Computed values

We ran SCAN on Ba$_2$SmInTe$_5$ (space group Cmc2$_1$) and found that its lattice parameter a is 4.587 Å, its cell length b is 20.530 Å and its lattice constant c is 14.269 Å. Experimentally, it has a = 4.535, b = 20.151, c = 14.086 Å (153 K, diffraction, on the paper's own axes).

We ran r²SCAN on cubic Laves phase GdPt$_2$ and found that its lattice parameter a is 7.675 Å. As measured, GdPt2 (Fd-3m) has a = 7.577 Å (C15 Cu2Mg type).

When cubic EuF$_2$ is calculated with r2SCAN+D4, the lattice parameter a is 5.795 Å. In experiments on EuF2 (Fm-3m), a = 5.796 Å (diffraction).

When L21 Ni$_2$MnGa is calculated with HSE06+D3, the lattice parameter a is 5.781 Å. Experimentally, it has a = 5.86 Å (Cu2MnAl type).